Computed values

copper silver nickel oxide Cu2AgNi3O6 (space group C2/m); HSE06; highest spin magnetic moment among all atomic sites 1.199 μ_B
α-nickel(II) molybdate; AM05; highest spin magnetic moment among all atomic sites 1.490 μ_B [expt.: ordered moment = 1.45 μB (for Ni, 1.5 K, neutron powder diffraction)]
Er2Zr2O7 (space group C2/m); DD-RSH-CAM; highest spin magnetic moment among all atomic sites 2.951 μ_B
Mo2VSe5Te, Al substituting for Mo (next to 4 Se and 2 Te) in a sheet, 1 in 6; PBEsol; highest spin magnetic moment among all atomic sites 0.000 μ_B
thallium iron bromide TlFeBr3 (space group Pnma); HSE06; highest spin magnetic moment among all atomic sites 3.645 μ_B
GdVO4 (space group I41/a), (001) surface, 8.5 Å film; BEEF-vdW; highest spin magnetic moment among all atomic sites 6.760 μ_B
MnC2O6 (space group R-3), sheet, 1 layer; MS-B86bl; highest spin magnetic moment among all atomic sites 2.803 μ_B
RbC2N2I3 (space group Pmmn), V_N^{0}, 32-atom cell; PBEsol (remark: doubtful: differences from other cells or methods may come from unequal k-meshes, smearings or other settings); highest spin magnetic moment among all atomic sites 0.586 μ_B
alpha-Ga2O3 (space group R-3c), Re substituting for Ga, 1 in 16; HSE06 (remark: doubtful: differences from other cells or methods may come from unequal k-meshes, smearings or other settings); highest spin magnetic moment among all atomic sites 1.810 μ_B
rhombohedral potassium metaniobate, In_Nb, 1 in 7; r²SCAN-L; highest spin magnetic moment among all atomic sites 0.126 μ_B
A-type Y2O3 (space group P-3m1), N substituting for O (6-fold site), 1 in 18; PBEsol (remark: doubtful: differences from other cells or methods may come from unequal k-meshes, smearings or other settings); highest spin magnetic moment among all atomic sites 0.729 μ_B
KNaRu2O6 (space group C2/c); r²SCAN+D3(BJ) (remark: not the ground state); highest spin magnetic moment among all atomic sites 0.476 μ_B